With PBEsol, we obtain for C₄CrMoW₂ in Pmm2 (Pmm2 chemical order, 44% hetero-pairs) a DOS within ~0.4 eV of EF of 0.240 states/eV per atom.

With r2SCAN, we obtain for AlB2P2Sb in P3m1 a hole effective mass mh* harmonically averaged over directions of 0.279 m₀.

Calculations on Bi₃Sb₂Te₅ in R-3m (uniaxial [0001] strain of +2%, laterally clamped) with PBEsol yield a DOS within ~0.2 eV of EF of 0.586 states/eV per atom, a strain energy of 2.056 meV atom⁻¹ and an axial stress under uniaxial loading (tensile positive) of 0.933 GPa.

Calculations on Ba₂NbO₆Zr in P4/mmm with PBEsol yield a volume per atom of 14.1 A^3/atom.

Calculations on GeN₄Si₂ in R3m (uniaxially strained by +1.5% along [0001]) with GFN1-xTB (tight binding) yield a strain energy of 2.600 meV atom⁻¹ and an axial stress under uniaxial loading (tensile positive) of 5.842 GPa.

Calculations on HfRuMoN3 in I4mm (at 8 GPa) with PBEsol yield a volume per atom of 10.3 A^3/atom.

With SevenNet-0 (machine-learned potential), we obtain for ordered Cd₀.₂₅Zn₀.₇₅O in Cm a volume per atom of 13.5 A^3/atom.

Calculations on BBa₃O₃P in P6₃/mmc ((0001) biaxial strain, ε = +2%) with PBE yield a strain energy of 6.579 meV atom⁻¹ and a direction-averaged in-plane stress σip (positive for tension) of 2.195 GPa.

Experimentally, Si0.5Ge0.5 (diamond-type random alloy, Fd-3m) has a highest zone-centre phonon of 490 cm⁻¹ (film, 300 K, Raman scattering). Calculations on SiGe in P-3m1 (+4.5% biaxial strain in the (0001) plane, other dimensions held) with PET-OMAD-S (machine-learned potential) (remark: without LO-TO splitting) yield a highest Γ-point phonon frequency of 422 cm⁻¹.

Calculations on InSb (indium antimonide) in P6₃/mmc with PBE yield a DOS(EF) of 0.532 states/eV per atom, an average electron speed at the Fermi level of 8.433 10⁵ m/s and a relative energy vs. the sphalerite-type polymorph of 168.0 meV atom⁻¹.

With PBEsol, we obtain for CdSiSe2 in P-6m2 (-3% uniaxial strain along [0001], other dimensions held) (remark: doubtful) a DOS within ~0.2 eV of EF of 0.262 states/eV per atom.

With Tersoff (force field), we obtain for Ge3Si in P-6m2 (+1% uniaxial strain along [0001]) a strain energy of 1.075 meV atom⁻¹ and an axial stress under uniaxial loading (tensile positive) of 1.565 GPa.

With PBEsol, we obtain for AuMn₂Ni₄Pd in Pmmm a ρ of 10.90 g/cm^3, an average nearest-neighbor distance of 2.571 Å, a length of lattice vector a of 3.633 Å, a cell length b of 3.678 Å, a unit-cell parameter c of 7.390 Å and a ⟨d⟩ from the Au site to its 12 NNs of 2.611 Å.

Calculations on CuPd₃ in Cmmm ((001) biaxial strain, ε = -0.8%) with PBE (remark: doubtful) yield a strain energy of 1.658 meV atom⁻¹.

With Tersoff (force field), we obtain for ordered Ge₀.₃₇₅Si₀.₆₂₅ in Amm2 (biaxially strained by +4.5% in the (001) plane, cell otherwise fixed) (remark: without LO-TO splitting) a highest Γ-point phonon frequency of 445 cm⁻¹.

Calculations on RuNiGeSi in Pm (-3% biaxial strain in the (001) plane) with PBE yield a maximum first-shell bond length around silicon of 2.643 Å and a (001) out-of-plane strain of 2.849 %.

Calculations on PtPdGeSi in Pmc21 with SCAN yield a calculated band gap of 0.00 eV.

Experimentally, LaFeO3 (orthorhombic perovskite, Pnma) has a saturation moment per atom of 0.0088 μB (single crystal, in a saturating field, weak ferromagnetic moment of canted antiferromagnet, bulk). Calculations on rhombohedral LaFeO3 in R-3c with PBE+U yield a magnetic moment per atom of 0.00 μB per atom.

With PBE, we obtain for GaN₄Sc₂Y in R-3m (R-3m chemical order, 40% hetero-pairs) a ρ of 5.323 g/cm^3 and an average nearest-neighbor distance of 2.264 Å.

With WC, we obtain for ordered Sn₀.₅Ge₀.₅O₂ in Cmmm (uniaxially strained by +2% along [001]) (remark: doubtful: it includes the strain energy of another functional's geometry) a strain energy of 7.441 meV atom⁻¹.

Calculations on a nanosheet of BiSb₃Te₆ (+3% in-plane biaxial strain) with GLLB-SC yield an effective mass of electrons of 0.11 m₀.

With r2SCAN, we obtain for a nanosheet of ordered AlSe₀.₅S₀.₅ an electron affinity χ of 3.84 eV.

Calculations on Hf₂NiPtSi₄ in Pm with LDA yield a DOS within ~0.2 eV of EF of 0.336 states/eV per atom.

Experiment gives unstrained Ti2O3 (R-3c) a volume of 10.44 Å³/atom (diffraction). With PET-OMat-S (machine-learned potential), we obtain for corundum-type Ti2O3 in R-3c (+2% biaxial strain in the (0001) plane) a volume per atom of 10.8 A^3/atom.